ZnGeSiO5 (C2/c); hybrid DFT (HSE06); atomic volume 11 Å³ per atom
AgHgSBr (Pmma); r2SCAN+rVV10; atomic volume 26 Å³ per atom [measured: volume 26.49 Å³/atom (diffraction)]
Bi4Ga2Se9 (C2/m); r2SCAN+rVV10; atomic volume 29 Å³ per atom
NaSr4 (P6_3/mmc); r2SCAN+rVV10; atomic volume 53 Å³ per atom
V2CAs MAX phase; DFT (r2SCAN); atomic volume 12 Å³ per atom
FeTe2 (Pa-3); DFT (r2SCAN); atomic volume 25 Å³ per atom [measured: FeTe2 (Pnnm): volume 21.44 Å³/atom (diffraction)]
CsPt3Pb3 (R-3m); DFT (r2SCAN); atomic volume 29 Å³ per atom
In2S3 (R3m); optB86b-vdW; atomic volume 24 Å³ per atom [measured: In2S3 (R-3c): volume 21.83 Å³/atom (diffraction)]
Cs3SbTe4 (I-43m); r2SCAN+rVV10; atomic volume 46 Å³ per atom
Ga3BO6 (Pnma); DFT (r2SCAN); atomic volume 9 Å³ per atom
Mo2Os7C (P-6m2); DFT (r2SCAN); atomic volume 13 Å³ per atom
Na4H2O (R-3m); rev-vdW-DF2; atomic volume 16 Å³ per atom
ordered Hf0.5Ti0.5Si2 (Amm2); DFT (r2SCAN); atomic volume 15 Å³ per atom
BaLaCrS4 (I4mm); r2SCAN+rVV10; atomic volume 23 Å³ per atom
AgZn2 (Fd-3m); DFT (r2SCAN); atomic volume 15 Å³ per atom
HoScNb2C4 (Imma); DFT (r2SCAN); atomic volume 12 Å³ per atom